We ran DFT (r2SCAN) on tetragonal FeNi2Pd (space group P4/mmm, no. 123) and found that its density is 9.60 g/cm^3, its energy relative to competing phases is 43 meV/atom, its E_coh per atom is 4.60 eV atom⁻¹ and its DOS at the Fermi level is 0.65 per eV per atom. When the (010) surface of monoclinic Al5C6Mg3Sc (space group Cm, no. 8) is calculated with DFT (r2SCAN), the surface formation energy is 2.38 J/m^2. We ran phonons alone in PBEsol, at 300 K on tetragonal Mg6Pd3Sn (space group P4/mmm, no. 123) and found that its electron mean free path at 300 K is 12.3 nm. When monoclinic ordered CaSn0.5Ge0.5Te2 (space group Pm, no. 6) is calculated with r²SCAN+rVV10, the rigidity modulus is 20 GPa and the E is 50 GPa. When the (211) surface of cubic B6O13Zn4 (space group I-43m, no. 217) is calculated with DFT (PBEsol), the surface formation energy is 1.27 J/m^2. When tetragonal ordered In0.5Al0.5S (space group I4/mcm, no. 140) is calculated with r²SCAN+rVV10, the E_f is -0.93 eV atom⁻¹. When rhombohedral CuLuTe3Zn (space group R3m, no. 160) is calculated with HSE06 with spin-orbit coupling where it matters, at 300 K, the conduction-band DOS effective mass from HSE06 is 1.49 m₀. We ran DFT (r2SCAN) on the (101) surface of orthorhombic Ag2CuPSe4 (space group Pmn21, no. 31) and found that its surface formation energy is 0.26 J/m^2. We ran DFT-LDA on cubic CuYZn12 (space group Fm-3c, no. 226) and found that its density is 7.84 g/cm^3, its energy relative to competing phases is -3 meV/atom and its DOS at the Fermi level is 0.14 per eV per atom. When tetragonal Au4Nb (space group I4/mmm, no. 139) is calculated with DFT (r2SCAN), the rms Fermi velocity is 7.42 10⁵ m/s, the plasma frequency along the a axis is 6.61 eV, the plasma frequency ωp along b is 6.61 eV and the ωp,c is 5.03 eV. When orthorhombic CoFe2SSe2 (space group Pmmn, no. 59) is calculated with DFT (r2SCAN), the maximum local moment m_max is 3.09 μ_B, the μ0M is 0.00 T and the min(E_non-FM) − EFM is -283 meV per magnetic atom. When half-Heusler AlGeLi is calculated with DFT (r2SCAN), the volume is 17.7 Å³ per atom. As measured, AlGeLi (F-43m) has a volume of 17.81 Å³/atom (293 K, diffraction). We ran DFT (r2SCAN) on hexagonal Co3Re4Ru (space group P-6m2, no. 187) and found that its compression modulus is 298 GPa. We ran r²SCAN+U on La3YCr4O16 (space group P-4) and found that its density is 5.18 g/cm^3 and its energy relative to competing phases is 23 meV/atom. When tetragonal Co5Ga8 (space group I41/a, no. 88) is calculated with DFT (r2SCAN), the magnetic moment is 0.00 μB/atom. When tetragonal As4BeHgSi2 (space group I-4, no. 82) is calculated with HSEsol, the static relative permittivity is 12.9. We ran hybrid DFT (HSE06) on rhombohedral As2Au3Pt9Sb14Y3Zr9 (space group R3, no. 146) and found that its computed minimum direct band gap is 1.19 eV and its bandgap calculated with spin–orbit coupling (SOC) is 1.00 eV. When tetragonal Be4HgTe5 (space group I-4m2, no. 119) is calculated with DFT (r2SCAN), the rigidity modulus is 33 GPa and the E is 82 GPa. We ran DFT (r2SCAN) on the (01-12) surface of trigonal Al3O6Pt7 (space group P-3m1, no. 164) and found that its surface formation energy is 1.65 J/m^2. When rhombohedral B2LuO6V (space group R-3, no. 148) (temperature: 300, grain: 50, mass of: Lu, mass: 88.9) is calculated with Boltzmann equation in PET-OMat, on a structure that the potential relaxed and DFT didn't, with Lu's mass set to 88.9, the MLIP-BTE average phonon linewidth normalized by frequency at 300 K with mass substitution on one element is 1.33 %, the coherence fraction κC/κL at 300 K (MLIP, BTE, one element's mass changed) is 3.50 %, the 4ph share of the total scattering rate of heat-carrying phonons at 300 K (phonon BTE with an ML potential, mass substitution on one element) is 4.3 % and the mean free path above which phonons carry half of the heat at 300 K (Boltzmann transport equation, machine-learned potential, altered mass for one element) is 41.3 nm. When Ge2IrO6 (space group P42/mnm) (temperature: 300) is calculated with DFT (r2SCAN) (remark: without scattering by spins), the κL along the highest-κ direction at 300 K (r2SCAN, BTE) is 38.58 W/m·K, the isotropic average of the lattice thermal conductivity tensor at 300 K without isotopic disorder (phonon Boltzmann equation, r2SCAN meta-GGA) is 33.66 W/m·K, the κL along a at 300 K (BTE, r2SCAN) is 30.03 W/m·K, the lattice thermal cond. κ_latt ∥ b (T = 300 K, r2SCAN, Boltzmann eq.) is 30.03 W/m·K and the phonon thermal conductivity along the c axis at 300 K from r2SCAN Boltzmann transport calculations is 38.58 W/m·K. When Al2N3H3 (space group Cmc21) is calculated with DFT (r2SCAN), the piezoelectric d coefficient for hydrostatic loading is 3.2 pC/N, the minimum principal converse piezoelectric coefficient d with the field along the polar axis is -1.2 pC/N, the largest shear piezoelectric strain constant is 3.4 pC/N and the largest squared coupling factor of the thickness-shear mode is 1.2 %. When double perovskite MgO6Sr2Te (space group I4/m, no. 87) is calculated with DFT (r2SCAN), the E_f is -2.55 eV atom⁻¹. When trigonal Ge3Se2Te (space group P3m1, no. 156) is calculated with r²SCAN+rVV10, the κL along the highest-κ direction at 300 K (r2SCAN, BTE) is 2.55 W/m·K. We ran r²SCAN+rVV10 on the (101) surface of tetragonal Ag2BiLi4Sb (space group P-4m2, no. 115) and found that its surface formation energy is 0.61 J/m^2. We ran DFT (r2SCAN) on Rb12BaSn5I12 (space group P3m1) and found that its E_f is -1.43 eV atom⁻¹. We ran DFT (r2SCAN) on TaMoN2 (space group P-6m2) and found that its E_f is -0.82 eV atom⁻¹. When the (110) surface of orthorhombic CoNiPt (space group Imm2, no. 44) is calculated with DFT (r2SCAN), the electron work function is 5.11 eV. When monoclinic Ge2Lu2O7 (space group C2/m, no. 12) is calculated with r²SCANh, the volume is 13.5 Å³ per atom. Experiment gives Ge2Lu2O7 (P41212) a volume of 12.57 Å³/atom (diffraction). We ran r²SCAN+rVV10 on orthorhombic GaMgSbSe (space group Pmm2, no. 25) and found that its compression modulus is 52 GPa. When hexagonal InNa2Pt (space group P63/mmc, no. 194) is calculated with DFT (r2SCAN), the rigidity modulus is 15 GPa and the E is 42 GPa. When trigonal LiRh4Ru7 (space group P3m1, no. 156) is calculated with DFT (r2SCAN), the magnetic moment is 0.00 μB/atom.